First-principles data

crystal	space group	case	observed	method	remark	result
Ti$_{4}$CN$_{3}$	Cmmm	-	-	PET-OMAD-S (machine-learned potential)	-	bulk modulus K 282 GPa
yttrium bismuth oxide (Y$_{3}$Bi$_{5}$O$_{4}$)	C2	-	-	PBEsol	-	ΔE$_{f}$ -1.53 eV/atom
TlNaAg2Se2	P-3m1	-	-	PET-MAD-S 1.6 (machine-learned potential)	-	bulk modulus K 35 GPa
Cd$_{2}$Zn$_{2}$Se$_{3}$Te	Pm	-	-	Stillinger-Weber (force field)	-	G$_{VRH}$ 30.34 GPa; E$_{Hill}$ 77.94 GPa; Poisson's ratio from the Hill-averaged bulk and shear moduli 0.284; longitudinal wave velocity of the polycrystalline aggregate 4.233 km s⁻¹; S-wave velocity of the polycrystalline material 2.324 km s⁻¹; Debye temperature from elastic constants 258.4 K
Ta2GaC MAX phase	P63/mmc	+1.2% uniaxial strain along [1-100]	-	HSE06	without LO-TO splitting	maximum zone-center phonon frequency (no LO-TO splitting) 693 cm⁻¹
LaRh2PtB	P4/mmm	-	-	optB88-vdW	doubtful: it includes the strain energy of another functional's geometry	ΔE$_{f}$ -0.73 eV/atom
MgCu2SiSeTe3	Cm	+0.75% biaxial strain in the (001) plane	-	mTASK	-	theoretical smallest direct gap 1.921 eV
Li$_{2}$UO$_{4}$ (lithium uranate)	I4/mmm	-	Li2UO4 (Pnma): formation enthalpy = -1970 kJ/mol (298.15 K, solution calorimetry)	HSE06	-	ΔE$_{f}$ -2.69 eV/atom
W$_{2}$Cu intermetallic	P$\bar{3}$m1	-	-	SevenNet-0 (machine-learned potential)	-	c$_{44}$ 30.47 GPa; Poisson's ratio from the Hill-averaged bulk and shear moduli 0.431; longitudinal wave velocity of the polycrystalline aggregate 4.358 km s⁻¹; S-wave velocity of the polycrystalline material 1.517 km s⁻¹; Debye temperature from elastic constants 208.1 K
Na$_{4}$AuI$_{2}$Cl	P2/m	-	-	r²SCAN	-	calculated density 4.144 g/cm^3; average distance from each atom to its closest neighbor 3.003 Å; unit-cell edge length a 7.437 Å; unit-cell parameter b 4.350 Å; lattice constant c 7.607 Å; lattice angle β of the conventional cell 109.7 °
GaBr2I	P-1	-	-	BEEF-vdW	-	lowest Γ-point phonon frequency excluding acoustic modes (imaginary reported as negative) 22.69 cm⁻¹
Zn$_{2}$Cd$_{3}$SSe$_{4}$	Imm2	-0.75% isotropic strain within the (001) plane	-	HSE06	-	unit-cell edge length a 4.137 Å; unit-cell parameter b 20.80 Å; lattice constant c 5.972 Å; calculated density 5.272 g/cm^3; average distance from each atom to its closest neighbor 2.496 Å; shortest bond length from Zn to its first coordination sphere 2.463 Å
Co$_{4}$Zn intermetallic	I4/m	-	-	LDA (VWN)	-	total magnetic moment per atom 1.18 μB/atom
LiBaSrCuO$_{4}$	Pmmm	-	-	MS-PBEl	-	hole effective mass (harmonic mean over directions) 1.097 m0
BaRh$_{2}$Mg$_{3}$ intermetallic	P6/mmm	-	-	PBEsol	-	lowest Γ-point phonon frequency excluding acoustic modes (imaginary reported as negative) 64.47 cm⁻¹
NaN$_{3}$ (sodium azide)	I4/mcm	-	-	LDA	without LO-TO splitting	maximum zone-center phonon frequency (no LO-TO splitting) 2129 cm⁻¹